Computed values

Q: What does GGA-PBEsol give for CuAuSb2 in Amm2?
A: The resistivity ρ at 300 K is 12.9 micro-ohm cm.

Task: estimate the r2SCAN meta-GGA result for SbAsN6 in R3.
Answer: directionally averaged hole effective mass (harmonic mean) 0.512 m₀

Task: estimate the r2SCAN meta-GGA result for SrHe2TiF6 in Fm-3m.
Answer: ρ 2.711 g/cm3, average nearest-neighbour interatomic distance 2.161 angstrom, a 8.576 angstrom and mean bond length between the Sr site and its 6 nearest neighbours 2.417 angstrom

Q: What does GGA-PBEsol give for AuNaSe in F-43m?
A: The atomic volume is 21.6 Å³/atom.

Task: estimate the HSE06 hybrid DFT result for BaSi2 in P6/mmm (-1% biaxial strain in the (11-20) plane).
Answer: atomic volume 24.7 Å³/atom
Measurements on unstrained BaSi2 (P6/mmm) find a volume of 26.87 Å³/atom (diffraction).

Q: What does r2SCAN meta-GGA give for V2LuYO8 in I-4m2?
A: The formation energy from the elements is -3.28 eV per atom.

Task: estimate the GLLB-SC result for MgSiPAs in I212121.
Answer: computed band gap 2.34 eV

Q: What does HSE06 hybrid DFT give for BiBa2KO5 in Immm (-2% biaxial strain in the (010) plane)?
A: The computed band gap is 3.11 eV.

Q: What does GGA-PBEsol give for MoTiReS6 in P3m1?
A: The magnetic moment per atom is 0.00 μB per atom.

Q: What does HSE06 hybrid DFT give for Ag5Zn in Pmmm?
A: The atomic volume is 17.2 Å³/atom.

Task: estimate the HSE06 hybrid DFT result for IrLaPoO6 in P312.
Answer: ρ 8.092 g/cm3, average nearest-neighbour interatomic distance 2.063 angstrom, a 5.426 angstrom, lattice parameter c 5.120 angstrom and mean bond length between the Ir site and its 6 nearest neighbours 2.002 angstrom

Task: estimate the PET-OMAD-S (machine-learned potential) result for SnMgPb2S4 in P2/m (on the lattice of Pb2MgSnSe4) (remark: without LO-TO splitting).
Answer: highest phonon wavenumber at q = 0 (without LO–TO splitting) 227 cm^-1

Task: estimate the HSE06 hybrid DFT result for In2TlRbSe2 in P-1 (remark: doubtful: the cell and its end members may not have kept one structure).
Answer: energy relative to the composition-weighted average of RbInSe and TlInSe in their Cmcm forms -9.016 meV atom⁻¹

Task: estimate the r2SCAN meta-GGA result for AuYCa2O6 in Fm-3m (remark: doubtful).
Answer: CBM effective mass 0.48 m₀

Task: estimate the r2SCAN meta-GGA result for Zr2HfSiO8 in I-42m (at 15 GPa).
Answer: atomic volume 10.1 Å³/atom

Task: estimate the DFT-LDA result for NaRbBr2 in R-3m.
Answer: elastic tensor component C13 17.93 GPa, elastic tensor component C33 34.55 GPa, elastic tensor component C44 16.51 GPa, Poisson's ratio (Hill) 0.299, longitudinal sound velocity vl (polycrystalline) 3.078 km s⁻¹ and S-wave velocity of the polycrystalline material 1.648 km s⁻¹

Q: What does GGA-PBEsol give for AgRaSF in P4/nmm?
A: The formation energy from the elements is -1.99 eV per atom.

Task: estimate the HSE06 hybrid DFT result for ScAgSe2 in I-42d.
Answer: CBM effective mass 0.93 m₀

Task: estimate the HSE06 hybrid DFT result for Pt3CoO6 in Cmmm (at 8 GPa) (remark: not the ground state).
Answer: atomic volume 10.7 Å³/atom

Task: estimate the HSE06 hybrid DFT result for CsNaH2I4 in I422.
Answer: computed band gap 3.89 eV

Q: What does DFT-LDA give for AlIn3Sc3N7 in R3m?
A: The directionally averaged hole effective mass (harmonic mean) is 0.520 m₀.

Q: What does GGA-PBEsol give for 4H-SiC in P63mc (-2.4% biaxial strain in the (0001) plane)?
A: The atomic volume is 9.9 Å³/atom.
When unstrained SiC (R3m) is measured, the volume is 10.33 Å³/atom (diffraction).

Q: What does GGA-PBEsol give for AgKB2O4 in Cm?
A: The mean electronic dielectric constant ε∞ is 2.686 and the orientationally averaged refractive index in the long-wavelength limit is 1.639.

Q: What does r2SCAN meta-GGA give for FeMn2Ge in F-43m?
A: The density of states within about 0.2 eV of the Fermi energy is 0.592 states/eV per atom, the ⟨vF⟩ is 3.567 10⁵ m/s, the spin polarization near EF is 6.56 % and the largest on-site spin moment is 3.405 μ_B.

Q: What does PET-MAD-S 1.6 (machine-learned potential) give for AlTlZnSe3Te in P1 (-1.5% biaxial strain in the (001) plane, other dimensions held)?
A: The min. optical phonon freq. at Γ (imag. as negative) is 56.84 cm^-1.

Task: estimate the DFT-LDA result for Cu4Si in I4/m (remark: without LO-TO splitting).
Answer: highest phonon wavenumber at q = 0 (without LO–TO splitting) 309 cm^-1

Task: estimate the r2SCAN meta-GGA result for CaHfNb2B8 in Immm.
Answer: min. optical phonon freq. at Γ (imag. as negative) 138.4 cm^-1

Task: estimate the GGA-PBEsol result for Mo3RuNb4 in P4/mmm.
Answer: elastic tensor component C33 418.6 GPa, elastic tensor component C44 69.21 GPa, Poisson's ratio (Hill) 0.334, longitudinal sound velocity vl (polycrystalline) 6.031 km s⁻¹, S-wave velocity of the polycrystalline material 3.010 km s⁻¹ and Debye temperature from elastic constants 398.1 K

Q: What does r2SCAN+D3(BJ) give for In2BaO4 in Fd-3m?
A: The ε(0) is 10.5.

Task: estimate the B3LYP result for MgCN2 in P63/mmc (-1.2% uniaxial strain along [1-100]).
Answer: computed band gap 5.33 eV

Q: What does HSE06 hybrid DFT give for AlHg3La in I4mm (on the lattice of LaZn3Al)?
A: The density of states within about 0.2 eV of the Fermi energy is 0.295 states/eV per atom.

Q: What does optPBE-vdW give for Sn2In2AuSb in R-3m?
A: The formation energy from the elements is -0.03 eV per atom.